Compound  Symmetry  expt.  Method  Volume [Å³ per atom]
VAg3Sc3Se8  R-3m  -  PET-OMat-S (machine-learned potential)  23.1
carbon dioxide-V  -  CO2 (Pa-3): volume = 14.82 Å³/atom (150 K, diffraction)  DFT (PBEsol)  7.6
Ga3B5N5As3  P3m1  -  r2SCAN+rVV10  11.7
velikite (SnHgCu2S4)  -  -  DFT (r2SCAN)  21.3